DFT results

formula; symmetry; case; theory; remark; result; experiment
Fe2CoNiB4; #6; (100) biaxial strain, ε∥ = -1.5%, ε⊥ = 0; PBEsol; -; "average nearest-neighbor distance 1.934 angstrom; smallest first-neighbour distance of cobalt 2.059 angstrom; maximum first-shell Co–neighbour separation r_max 2.123 angstrom"; -
BiSbTe3; -; isolated sheet, under an in-plane biaxial strain of +3%; PBE; -; EA 4.8 eV; -
Mg3ZnSe4; P3m1; -; MACE-MPA-0+D3(BJ) (machine-learned potential); -; "elastic constant C44 15.11 GPa; Poisson's ratio (Voigt–Reuss–Hill average) 0.345; speed of sound (longitudinal, polycrystalline) 4.544 km/s; transverse wave speed cT in a polycrystalline solid 2.210 km/s; ΘD (elastic) 251.9 K"; -
hcp Ta; -; -; MS2; -; volume 18 Å³ per atom; Ta (P-421m): volume = 18.41 Å³/atom (diffraction)
InVSe4; #31; (001) in-plane biaxial strain of +1.6%; PBE+D3(BJ); doubtful: the average over energy may be far from the value at the Fermi level itself, and can even change the other way; DOS within ~0.4 eV of EF 0.591 states/eV per atom; -
TaZr2N3; #139; under uniaxial strain of +4.5% in the [100] direction; r2SCAN; -; "cell length c 13.50 angstrom; density ρ 9.541 g/cm^3; average nearest-neighbor distance 2.224 angstrom; smallest first-neighbour distance of tantalum 2.232 angstrom; maximum first-shell Ta–neighbour separation r_max 2.288 angstrom; average Poisson strain -1.372 %"; -
In4NI; P3m1; -; rev-vdW-DF2; -; "density ρ 6.744 g/cm^3; average nearest-neighbor distance 2.849 angstrom; lattice constant a 3.634 angstrom; cell length c 25.85 angstrom; mean first-shell distance ⟨R⟩ for the In site 2.999 angstrom"; -
SbBP2; #156; P = 1.5 GPa; rev-vdW-DF2; -; "lattice constant a 3.348 angstrom; cell length c 23.47 angstrom; density ρ 4.253 g/cm^3; average nearest-neighbor distance 2.205 angstrom; smallest first-neighbour distance of phosphorus 1.933 angstrom; maximum first-shell P–neighbour separation r_max 2.563 angstrom"; -